When TiSi2-type TiGe₂ (001) (film thickness 11.0 Å) is calculated with GGA-PBEsol, the work function φ is 4.23 eV.
We ran GGA-PBE on α-WC (112̄0) (film thickness 8.8 Å) and found that its work function φ is 4.67 eV. Experiment gives WC (P-6m2) a work function of 3.7 eV.
When the (001) surface of rock-salt LuBi in Fm-3m (9.3 Å film) is calculated with GGA-PBE (remark: doubtful), the work function φ is 3.77 eV.
When Si₂C (010) in C222₁ (film thickness 7.3 Å) is calculated with r2SCAN meta-GGA (remark: doubtful: the cells may differ in a second way, such as a distortion that only some of them made, so their differences needn't come from the stated change), the work function φ is 4.60 eV.
When CdPtHf₄ (100) in C2/m (film thickness 11.3 Å) is calculated with DFT-LDA, the work function φ is 4.34 eV.
When β-Co (111) (film thickness 16.0 Å) is calculated with GGA-PBE, the work function φ is 3.95 eV. In the lab, Co (fcc, Fm-3m) shows a work function of 5 eV.
We ran PW91 on cubic PdSe₂ (010) (film thickness 12.5 Å) and found that its work function φ is 4.99 eV. Experimentally, PdSe2 (puckered pentagonal layered, Pbca) has a work function of 4.88 eV (film, 20 layers, Kelvin probe force microscopy).
When GaV₄S₈ (001) in F4̄3m (film thickness 14.6 Å) is calculated with GGA-PBE, the work function φ is 5.14 eV.
When the (001) surface of rock-salt HfN in Fm-3m (18.0 Å film) is calculated with GGA-PBEsol, the work function φ is 2.31 eV. In the lab, HfN (Fm-3m) shows a work function of 3.7 eV.
We ran r2SCAN+SOC on ThSbTe (100) in P4/nmm (film thickness 6.6 Å) and found that its work function φ is 3.67 eV.
We ran GGA-PBEsol on the (010) surface of B33 HfNi in Cmcm (14.6 Å film) and found that its work function φ is 3.94 eV.
We ran r2SCAN meta-GGA on the (100) surface of rutile VO2 in P42/mnm (6.8 Å film) and found that its work function φ is 5.96 eV. In experiments on VO2 (P21/c), the work function is 4.81 eV.